## Fe1 Pd1 [P63/mmc], +2% biaxial strain parallel to (0001), zero out-of-plane strain
MEAM (force field) results
strain energy E_s: 13.91 meV atom⁻¹
average in-plane stress (σ_xx + σ_yy)/2 (tensile > 0): 7.646 GPa

## Br1 Cu1 Mg1 Sb1 [P4/mmm]
LDA results
heat of formation: -0.26 eV atom⁻¹

## rhombohedral AlF3
PET-OMat-S (machine-learned potential) results
V/N: 11.6 Å^3/atom
expt.: volume 10.90 Å³/atom (diffraction)

## Bi1 Li1 O6 Sn1 Ti1 [R3]
r2SCAN results
computed electronic band gap: 2.55 eV

## Ni3 Pd2 Pt1 Si2 [Pm]
SevenNet-l3i5 (machine-learned potential) results
remark: without LO-TO splitting
highest Γ-point phonon frequency: 359 1/cm

## WO2Cl [P4/mmm], +1.6% biaxial strain in the (001) plane
AM05 results
⟨v_F⟩: 6.550 10⁵ m/s

## C3 Ge1 Ta4 [P-43m], +1.5% [001] uniaxial strain
PET-OMAD-S (machine-learned potential) results
strain energy E_s: 1.476 meV atom⁻¹
uniaxial stress (tension positive): 1.464 GPa

## Al2 Ni3 Pt3 [Pmmm], +1.6% (001) biaxial strain
PBE results
electronic density of states near the Fermi level (within about 0.2 eV): 0.749 states/eV per atom
spin polarisation in the vicinity of the Fermi level: -37.43 %
largest local magnetic moment (spin contribution): 0.415 μ_B
strain energy E_s: 4.573 meV atom⁻¹
average in-plane stress (σ_xx + σ_yy)/2 (tensile > 0): 3.500 GPa

## CsCl-type LaZn [Pm-3m]
AM05 results
electronic density of states near the Fermi level (within about 0.2 eV): 0.966 states/eV per atom
⟨v_F⟩: 4.452 10⁵ m/s

## Mg1 O3 Ta1 [Pm-3m]
PBE results
heat of formation: -2.22 eV atom⁻¹

## Cs2 F6 Fe1 Tl1 [Fm-3m], +1.12% shear, axes [110] and [001]
LDA results
mean NN distance: 2.236 Å
min. Fe–1NN distance: 1.923 Å
first-shell Fe bond distance (max.): 1.923 Å

## Au2 Lu1 [I4/mmm]
PET-OMat-S (machine-learned potential) results
heat of formation: -0.91 eV atom⁻¹

## Ge1 Se2 [P63/mmc]
rev-vdW-DF2 results
heat of formation: 0.03 eV atom⁻¹
expt.: Ge1 Se2 (P21/c): formation enthalpy -102 kJ/mol (by combustion calorimetry in fluorine)

## Hf1 S1 Se3 Sn1, 2D sheet, both in-plane lattice constants changed by +1.5%
PET-OMat-S (machine-learned potential) results
strain energy E_s: 3.516 meV atom⁻¹
average in-plane stress σ_2D (+ tensile, − compressive): 0.829 N/m

## Ga1 In2 P3 [Imm2]
GW (G₀W₀@PBE) results
computed E_g (direct): 1.562 eV

## Hf1 N2 Zr1 [P4/mmm], -2% (001) biaxial strain
PET-MAD-S 1.6 (machine-learned potential) results
strain energy E_s: 17.81 meV atom⁻¹
average in-plane stress (σ_xx + σ_yy)/2 (tensile > 0): -12.65 GPa